Formula  Space group  System  measured  Theory  Computed Eg [eV]
CoCuAl2  P-6m2  -  -  RPBE  0.00
SiGe  Pmm2  +3% biaxial strain in the (001) plane, other dimensions held  Si0.5Ge0.5 (alloy, amorphous): optical gap 1.43 eV (film, hydrogenated a-Si,Ge:H, about 50 at.% Ge, magnetron sputtered, Tauc plot)  GFN1-xTB (tight binding)  0.28
LuScTa2O8  Cm  uniaxial strain ∥ [100]: -3%, transverse dimensions constant  -  PBE  3.59
α-zinc thioaluminate  -  uniaxial strain ∥ [110]: +1.6%, transverse dimensions constant  unstrained ZnAl2S4 (Fd-3m): band gap 3.5 eV (single crystal, 300 K, optical absorption edge)  GLLB-SC  3.79